| formula | space group | case | experimental value | functional | calculated bandgap [eV] |
|---|---|---|---|---|---|
| C22H14 | P-1 | at 2 GPa | C22H14 (P-1) at ambient pressure: optical gap = 1.78 eV (10 K, reflectance and transmission) | HISS | 1.00 |
| AuNaC2 | P4/mmm | +2% biaxial strain in the (001) plane, other dimensions held | - | SCAN+rVV10 | 1.19 |
| InTi5 | Cmmm | +1.5% uniaxial strain along [010], other dimensions held | - | r²SCAN | 0.00 |
| Zn4MgSSe4 | R3m | +1.5% biaxial strain in the (10-10) plane | - | r²SCAN | 1.87 |
| Cu6MoO8 | Pm-3 | -3.6% uniaxial strain along [110], other dimensions held | - | PBEsol | 0.00 |
| NiPt2Ti3Si3 | Cm | - | - | HSE06 | 1.44 |
| Al5Pt4Ni | P3m1 | - | - | LDA | 0.00 |
| hafnium triselenide | Cmcm | +0.5% biaxial strain in the (010) plane | unstrained HfSe3 (P21/m): band gap = 1.02 eV | HSE03 | 0.76 |
| InMn3Zr2 | R-3m | at 5 GPa | - | optPBE-vdW | 0.00 |
| Co6Hf2C | Fm-3m | - | - | WC | 0.00 |
| C4H10Se | P2_1 | at 4 GPa | - | r2SCAN+D3(BJ) | 3.64 |
| L12 AgPt3 | - | +0.5% uniaxial strain along [110] | - | SCAN | 0.00 |
| Ti3STe5 | P3m1 | on the lattice of Hf3STe5 | - | HSE06+D3(BJ) | 0.00 |
| Au2Cu | Fmmm | I4/mmm order | - | r²SCAN | 0.00 |
| InScTe3 | Cmc2_1 | -4.5% uniaxial strain along [100], other dimensions held | - | HSE06+D3 | 0.92 |
| RhKGeS4 | Imma | on the lattice of AgRhGeS4 | - | LC-ωPBE | 6.85 |